First-principles data

Cl6GeSr in R-3m, rhombohedral / SCAN / mean electron mass: 0.41 electron masses
Ba4CdLi3Pd4Zn4 in R3m, rhombohedral / hybrid DFT (HSE06) / volume: 26 Å³ per atom
Pd2Zn3 in P-3m1, trigonal / DFT (PBEsol) / calculated band gap: 0.0 eV
Mo4Ta5W in P4/mmm, tetragonal / EAM (force field) / shear modulus (Hill average): 89.81 GPa / Young's modulus (Hill average): 237.4 GPa / elastic constant C11: 319.6 GPa / elastic constant C12: 172.9 GPa / elastic constant C13: 173.2 GPa / elastic constant C33: 320.2 GPa
Fe2Gd2O3Se2 in I4/mmm, tetragonal / DFT (r2SCAN) / net moment: 2.4 μB per atom
Fe5Mn4Si3 in Imm2, orthorhombic / DFT (PBEsol) / energy of formation: -0.3 eV per atom
Cu2Ir3Ru in P4mm, tetragonal, in the Ir3NiCu2 lattice / BEEF-vdW / density of states within about 0.2 eV of the Fermi level: 0.853 states/eV per atom
I3PbTl in Cmcm, orthorhombic / PET-MAD-S 1.6 (machine-learned potential) / volume: 42 Å³ per atom [experimental value: volume = 40.81 Å³/atom (diffraction)]
Mg2O7Sb2 in P-1, triclinic / DSH / calculated band gap: 5.1 eV
ferroelectric LiTaO3 in R3c / GW (G₀W₀@PBE) / calculated smallest direct gap: 5.303 eV [experimental value: smallest direct gap = 4.9 eV (298 K)]
Al4Cu2Pt in C2/m, monoclinic / DFT (r2SCAN) / density: 7.262 g/cm³ / mean distance to the nearest neighbour: 2.570 Å / lattice constant a: 8.476 Å / lattice constant b: 2.857 Å / lattice constant c: 8.152 Å / β of the conventional cell: 94.98 °
Al2C6Cl10N2Te4 in P-1, triclinic / rVV10 / hole mass (harmonic mean over directions): 1.750 m_e
C11H17NO3 in P1, triclinic, +1.5% strain along the [001] axis, no transverse cell relaxation / rVV10 / energy relative to the unstrained cell: 0.080 meV/atom / uniaxial stress, positive in tension: 0.338 GPa
BaSrCdP2 in Cmc21, on the lattice of BaSrZnP2 / DFT (r2SCAN) / mean distance to the nearest neighbour: 2.789 Å / mean distance from the Cd site to its 4 nearest neighbours: 2.665 Å
TaTi7N4 in P3m1 / HSE12s / density of states within about 0.4 eV of the Fermi level: 0.487 states/eV per atom
AuIn4Sb5 in R-3m, rhombohedral / PET-MAD-S 1.6 (machine-learned potential) (remark: without LO-TO splitting) / top optical phonon: 126 cm⁻¹
FeTe in P63/mmc / OFR2 / density of states within about 0.2 eV of the Fermi level: 0.882 states/eV per atom / mean Fermi velocity: 2.832 10⁵ m/s / spin polarisation near the Fermi level: -28.64 % / largest spin moment on one atom: 1.918 μB [experimental value: FeTe (P4/nmm): ordered moment = 2.3 μB (for Fe, approximate)]
Ag2Au6Mn in C2/m, monoclinic, (100) biaxial strain, ε = -2.4% / DFT (PBEsol) / net moment: 0.5 μB per atom
CHP5O3 in Cc / PBE0 / calculated band gap: 2.3 eV
Fe6InGa3Al2 in Cm / SevenNet-l3i5 (machine-learned potential) (remark: doubtful: it relaxed to a cell whose proportions differ from the given one's by over 8%) / volume: 13 Å³ per atom
RuTa2 in C2/m, monoclinic, uniaxially strained by -1.2% along [100] / DFT (r2SCAN) / calculated band gap: 0.0 eV
Al2Co5 in R-3m, rhombohedral / SevenNet-0 (machine-learned potential) / elastic constant C44: 62.96 GPa / Poisson's ratio (Hill average): 0.384 / longitudinal speed of sound in a polycrystal: 6.331 km/s / transverse speed of sound in a polycrystal: 2.744 km/s / elastic Debye temperature: 409.8 K
KPrS2 in R-3m, rhombohedral / DFT (PBEsol) (remark: doubtful: the cells may be in different spin or electronic states, so their differences needn't come from the stated change) / density of states within about 0.2 eV of the Fermi level: 2.063 states/eV per atom / mean Fermi velocity: 0.432 10⁵ m/s
CoNi4W3 in P4/mmm, tetragonal, in the Fe3CoNi4 lattice / DFT (PBEsol) / net moment: 0.3 μB per atom